Calculated properties

When Ca3BeON2 (space group P4/mmm) is calculated with r2SCAN, the calculated density is 2.89 g/cm^3, the decomposition energy (negative if stable) is 10 meV/atom and the cohesive energy E<sub>c</sub> is 4.94 eV per atom.
We ran r²SCAN+rVV10 on tetragonal Rb<sub>2</sub>ReI<sub>2</sub>Cl<sub>4</sub> (space group No. 87) and found that its heat of formation is -1.37 eV per atom.
We ran r²SCAN+rVV10 on hexagonal Ba<sub>2</sub>PbCl<sub>6</sub> (space group No. 189) and found that its magnetization M is 0.00 μB/atom.
Measurements on CsClO4 (Pnma) find a formation enthalpy of -105.81 kcal/mol (298 K). When cubic caesium perchlorate (CsClO<sub>4</sub>) (space group No. 215) is calculated with HSE06, the heat of formation is -0.61 eV per atom.
We ran r²SCAN+rVV10 on orthorhombic LiBa<sub>2</sub>InS<sub>4</sub> (space group No. 40) and found that its calculated density is 4.21 g/cm^3 and its cohesive energy E<sub>c</sub> is 4.36 eV per atom.
We ran r2SCAN on cubic Ba<sub>2</sub>PaTiO<sub>6</sub> (space group No. 225) and found that its calculated density is 7.14 g/cm^3, its decomposition energy (negative if stable) is 5 meV/atom and its cohesive energy E<sub>c</sub> is 6.68 eV per atom.
When Co2BeB2 (space group Immm) is calculated with PBE, the heat of formation is -0.38 eV per atom.
We ran r²SCAN+rVV10 on chalcopyrite BeSiN2 (space group I-42d) and found that its heat of formation is -1.46 eV per atom.
When rhombohedral Li<sub>2</sub>Si (space group No. 166) is calculated with r2SCAN, the heat of formation is -0.23 eV per atom.
When rhombohedral Na<sub>4</sub>BaP<sub>2</sub> (space group No. 166) is calculated with r²SCAN+rVV10, the magnetization M is 0.00 μB/atom.
We ran r²SCAN+rVV10 on triclinic LiH<sub>7</sub>S<sub>4</sub>O<sub>16</sub> (space group No. 2) and found that its cell volume per atom is 10.5 Å^3/atom.
When tetragonal cobalt(IV) fluoride (CoF<sub>4</sub>) (space group No. 109) is calculated with r²SCAN+U (remark: the magnetic order is undecided), the magnetization M is 0.20 μB/atom.
We ran r2SCAN on monoclinic V<sub>3</sub>BC (space group No. 12) and found that its incompressibility is 259 GPa.
When AgSbS2 (miargyrite, monoclinic, Cc) is measured, the band gap is 1.72 eV (powder, diffuse reflectance spectroscopy). We ran HSE06 on rhombohedral silver antimony disulfide (AgSbS<sub>2</sub>) (space group No. 146) and found that its calculated band gap E<sub>g</sub> is 1.71 eV.
We ran r2SCAN on La4Mg3Al (space group Im-3m) and found that its magnetization M is 0.00 μB/atom.
We ran r²SCANh on cubic KLi<sub>3</sub>TiS<sub>4</sub> (space group No. 215) and found that its calculated band gap E<sub>g</sub> is 3.79 eV.
When cubic lithium cesium chromate (CsLiCrO<sub>4</sub>) (space group No. 216) is calculated with r²SCAN+rVV10, the cell volume per atom is 19.8 Å^3/atom.
We ran r²SCAN+rVV10 on rhombohedral AgBiSe2 (space group R-3m) and found that its magnetization M is 0.00 μB/atom.
We ran r2SCAN on CaMgBeP2 (space group P3m1) and found that its magnetization M is 0.00 μB/atom.
Measurements on Sr2SnS4 (Ama2) find a volume of 26.61 Å³/atom (diffraction). When Sr2SnS4 (space group Ama2) is calculated with PBE, the cell volume per atom is 27.8 Å^3/atom.
When trigonal FeNi<sub>2</sub>Sn<sub>2</sub> (space group No. 156) is calculated with r2SCAN, the calculated density is 8.55 g/cm^3, the decomposition energy (negative if stable) is 128 meV/atom, the cohesive energy E<sub>c</sub> is 4.14 eV per atom and the DOS(E<sub>F</sub>) is 0.42 per eV per atom.
We ran r2SCAN on triclinic Ca<sub>2</sub>Fe<sub>3</sub>O<sub>8</sub> (space group No. 2) and found that its cell volume per atom is 11.6 Å^3/atom.
When orthorhombic monolithium phosphate (LiH<sub>2</sub>PO<sub>4</sub>) (space group No. 33) is calculated with r²SCAN+rVV10, the magnetization M is 0.00 μB/atom.
We ran r2SCAN on triclinic Sc<sub>4</sub>In<sub>2</sub>TeO<sub>12</sub> (space group No. 1) and found that its incompressibility is 175 GPa.
When orthorhombic CsSnSb (space group No. 44) is calculated with HSE06, the calculated band gap E<sub>g</sub> is 1.20 eV.
When Ba2Cu3O5 (space group Imm2) is calculated with r2SCAN, the cell volume per atom is 16.1 Å^3/atom.
When monoclinic SrCu<sub>2</sub>ThTe<sub>4</sub> (space group No. 12) is calculated with HSEsol, the cell volume per atom is 29.7 Å^3/atom.
We ran PBE on trigonal Cs<sub>4</sub>EuSi<sub>2</sub>Te<sub>6</sub> (space group No. 162) and found that its maximum atomic magnetic moment μ<sub>max</sub> is 6.87 μB, its net magnetization is 0.14 T and its energy of the lowest non-ferromagnetic order relative to the ferromagnetic state is 0.0 meV per magnetic atom.
We ran PBEsol+DMFT at 600 K with U = 9 eV, paramagnetic on triclinic NiVO<sub>3</sub> (space group No. 2) (u: 9.0, double counting: following, kelvin: 600) and found that its gap in the paramagnetic DMFT spectral function is 0.4 eV, its max. long-lived local moment m<sub>z</sub> (DMFT, PM phase) is 1.9 μB and its largest equal-time local moment ⟨m_z²⟩^(1/2) from dynamical mean-field theory (DMFT) is 1.90 μB.
When SnBr2 (Pnma) is measured, the band gap is 3.4 eV (powder, 300 K, diffuse reflectance). When SnBr2 (space group P63/m) is calculated with HSE06, the calculated band gap E<sub>g</sub> is 3.19 eV.
When Gd6SiSb2 (space group P-62m) is calculated with PBE, the maximum atomic magnetic moment μ<sub>max</sub> is 7.34 μB, the net magnetization is 2.16 T, the abs((N_↑ − N_↓)/(N_↑ + N_↓)) at E<sub>F</sub> is 79 % and the energy of the lowest non-ferromagnetic order relative to the ferromagnetic state is 33 meV per magnetic atom.
We ran r2SCAN on trigonal rubidium iron molybdate (RbFeMo<sub>2</sub>O<sub>8</sub>) (space group No. 164) and found that its calculated density is 3.65 g/cm^3, its decomposition energy (negative if stable) is -6 meV/atom and its cohesive energy E<sub>c</sub> is 5.37 eV per atom.